At the GGA-PBEsol level, beta-Si3N4 (P63/m) (+1% biaxial strain in the (0001) plane, other dimensions held) shows a harmonic mean of the directional hole effective masses of 1.051 m0, an elastic strain energy of 3.703 meV atom⁻¹ and an average in-plane stress (σ_xx + σ_yy)/2 (tensile > 0) of 5.788 GPa.

According to r²SCAN, In2Al2S5O (C2) (-1% uniaxial strain along [100]) has a harmonic mean of the directional hole effective masses of 0.688 m0, an elastic strain energy of 0.599 meV atom⁻¹ and a σ (uniaxial, tension positive) of -1.078 GPa.

At the LAK level, zinc-blende GaP (F-43m) shows a harmonic mean of the directional hole effective masses of 0.249 m0. Experiment gives it a hole mass of 0.67 m_e (sphalerite).

At the GGA-PBE level, K3CuCr2O8 (P-3m1) (remark: doubtful) shows a harmonic mean of the directional hole effective masses of 5.664 m0.

At the GLLB-SC level, a sheet of In4TeSeS2 (-2% uniaxial strain in its plane, at right angles to a shortest lattice vector) shows a harmonic mean of the directional hole effective masses of 0.299 m0.

At the GFN1-xTB (tight binding) level, CuBr (Fm-3m) (remark: doubtful) shows a harmonic mean of the directional hole effective masses of 1.700 m0. Experiment gives CuBr (F-43m) a hole mass of 1.4 m_e (from emission band temperature shift, exciton-electron collision emission).

According to RPBE, cristobalite-type BPO4 (I-4) (remark: doubtful) has a harmonic mean of the directional hole effective masses of 3.888 m0.

At the r²SCAN level, HfSnTe2Se2 (C2) (+1.5% uniaxial strain along [100]) (remark: doubtful) shows a harmonic mean of the directional hole effective masses of 0.719 m0.

According to GGA-PBE, 2H-WSe2 (P6_3/mmc) has a harmonic mean of the directional hole effective masses of 0.896 m0. Measurements on WSe2 (monolayer, P63/mmc) find a hole mass of 0.45 m_e (monolayer, temperature dependence of Shubnikov-de Haas oscillation amplitude).

According to GGA-PBEsol, sinoite (Si2N2O) has a harmonic mean of the directional hole effective masses of 2.328 m0.

According to LDA, spinel Y2CdS4 has a harmonic mean of the directional hole effective masses of 0.472 m0.

According to GGA-PBEsol, CsPbBrCl2 perovskite (P4/mmm) (-2% biaxial strain in the (100) plane) has a harmonic mean of the directional hole effective masses of 0.133 m0, an elastic strain energy of 6.726 meV atom⁻¹ and an average in-plane stress (σ_xx + σ_yy)/2 (tensile > 0) of -1.398 GPa.

At the RPBE level, BaSnZr2O6 (Amm2) (remark: doubtful) shows a harmonic mean of the directional hole effective masses of 3.588 m0.

At the PBEsol+D3(BJ) level, Se3Cl2 (P21/c) (+2.4% uniaxial strain along [100]) (remark: doubtful) shows a harmonic mean of the directional hole effective masses of 1.188 m0.

According to RPBE, Ge3Si3N8 (R-3m) (+1% biaxial strain in the (0001) plane) has a harmonic mean of the directional hole effective masses of 0.828 m0.

At the GGA-PBEsol level, KScSTe (Pmm2) (remark: doubtful) shows a harmonic mean of the directional hole effective masses of 0.663 m0.

According to PBEsol+D3, Zn2HgSeTe2 (I-4m2) has a harmonic mean of the directional hole effective masses of 0.091 m0.

According to GLLB-SC, In3Al2GaP3As3 (Cm) (-2% uniaxial strain along [001]) has a harmonic mean of the directional hole effective masses of 0.280 m0.

According to GGA-PBE, Li5TaO5 (C2/m) (+0.8% uniaxial strain along [100]) (remark: doubtful) has a harmonic mean of the directional hole effective masses of 1.837 m0.

According to GGA-PBE, CuPt-ordered Ga2PAs (R3m) has a harmonic mean of the directional hole effective masses of 0.117 m0.

At the r²SCAN level, La2TiO5 (Pnma) (-2% biaxial strain in the (001) plane) shows a harmonic mean of the directional hole effective masses of 2.362 m0.

At the vdW-DF2 level, BiIn2GaO6 (R3) shows a harmonic mean of the directional hole effective masses of 2.844 m0.

At the GGA-PBE level, SnGeSi2O8 (P3) (+2.4% biaxial strain in the (0001) plane, other dimensions held) shows a harmonic mean of the directional hole effective masses of 2.610 m0, an elastic strain energy of 3.570 meV atom⁻¹ and an average in-plane stress (σ_xx + σ_yy)/2 (tensile > 0) of 1.538 GPa.

At the GGA-PBEsol level, MgZn3O4 (P3m1) (+1.6% biaxial strain in the (0001) plane, other dimensions held) shows a harmonic mean of the directional hole effective masses of 0.598 m0, an elastic strain energy of 5.601 meV atom⁻¹ and an average in-plane stress (σ_xx + σ_yy)/2 (tensile > 0) of 4.839 GPa.

According to r²SCAN, SrSnTi2O6 (Amm2) (remark: doubtful) has a harmonic mean of the directional hole effective masses of 1.572 m0.

According to LDA, ZrSi2C3 (P3m1) (on the lattice of TiSi2C3) has a harmonic mean of the directional hole effective masses of 2.001 m0.

At the GGA-PBEsol level, Sc2In2AlN5 (R3m) shows a harmonic mean of the directional hole effective masses of 0.564 m0.

At the PW91 level, TlBiSe2 (R-3m) (remark: doubtful: the gap is so narrow that the bands may be inverted) shows a harmonic mean of the directional hole effective masses of 0.145 m0.

At the GGA-PBEsol level, YBi2O4Cl (P4/mmm) (+2.25% uniaxial strain along [001]) (remark: doubtful) shows a harmonic mean of the directional hole effective masses of 0.878 m0.

At the PBE+D3 level, HgZnSnS4 (I-4) shows a harmonic mean of the directional hole effective masses of 0.388 m0.

At the GGA-PBEsol level, Rh2O3 (R-3c) shows a harmonic mean of the directional hole effective masses of 2.120 m0.

According to GGA-PBEsol, ScAlP2 (P3m1) has a harmonic mean of the directional hole effective masses of 2.230 m0.